compound; symmetry; system; method; remark; computed band gap [eV]; measured
Li2MgGeS2Se2; C2; -; DFT-HSE06; -; 3.24; -
KPN2; Fd-3m; on the lattice of RbPN2; PBEsol0; -; 4.33; -
Cu₈Co; I4/mmm; -; DFT-HSE06; -; 0.00; -
GaInP₂; C2/m; -; DFT-HSE06; -; 0.00; GaInP2 (alloy, F-43m): band gap = 1.9 eV (295 K)
Li2O; P42/mnm; -; OFR2; -; 3.64; Li2O (Fm-3m): optical gap = 6.6 eV (optical absorption)
PbZn4Te2Se3; Cm; -; evGW@r²SCAN; -; 1.95; -
Cd2Hg2ZnTe5; R3m; -; evGW@r²SCAN; -; 0.93; -
Mn₃MgSeSTe₂; Pm; -; AM05+U+SOC; not the ground state; 0.86; -
InMnAg₂O₄; C2/m; -; DFT-HSE06; doubtful; 1.74; -
Sn₂TiS₅Se; P3m1; -; rVV10; -; 0.15; -
In₄Ba₃O₉; R-3; -; PBE0-1/3; -; 4.52; -
ScAsS₂; C2/c; -; DFT-HSE06; -; 0.00; -
Ge₅Si₃; Pm; (001)-plane biaxial strain: +3.6%; DFT-PBEsol; -; 0.00; -
Ba3Mg2As4; C2/m; -; HLE17; -; 0.16; -
LiK3S2; P-4m2; -; DFT-HSE06; -; 3.31; -
Au2RuBr6; R-3; on the lattice of Ag2RuBr6; rVV10; -; 0.00; -
ScRbCs₂F₆; Fm-3m; -; DFT-HSE06; -; 8.83; -
LiSr2AsO; P4/mmm; -; HSE12s; -; 0.51; -
Mo₂TiWC₄; Pmm2; -; SCAN+rVV10; -; 0.00; -
AlPt₂Sr; R-3m; -; DFT-HSE06; -; 0.00; -
CaBa₂O₃; Immm; constrained to the Ba₂SrO₃ lattice; DD-r²SCANH; -; 4.47; -
YAlO3; Imma; -; r²SCAN+D3(BJ); -; 4.96; -
TiAl₂MgO₆; R3; -; DFT-r2SCAN; -; 3.90; -
NbLaSr₂O₆; R-3; -; RS-DDH; -; 5.38; -
AlInSb₂; Pmn2₁; -; vdW-DF3-opt2; -; 0.25; -
Hg₄CdMg₂S₇; R3m; -; DFT-HSE06; -; 1.10; -
CaAuSb; F-43m; -; DFT-HSE06; -; 0.00; -
BeNa₂GeSe₃S; P1; -; DD-RSH-CAM; -; 3.82; -
Al₃GaSbAs₃; R3m; -3.6% strain along the [1-100] axis, no transverse cell relaxation; SCAN+rVV10; -; 0.17; -
PdSn2; Fm-3m; -; HSEsol; -; 0.00; PdSn2 (I41/acd): band gap = 0 eV (a metal, no gap)
In3GaTe2Se2; R3m; +2.25% shear strain between [1-100] and [11-20]; PBE0+SOC; -; 0.92; -
Zn₃MgCd₂Se₆; P1; constrained to the Cd₂MgZn₃S₆ lattice; HSEsol; -; 2.58; -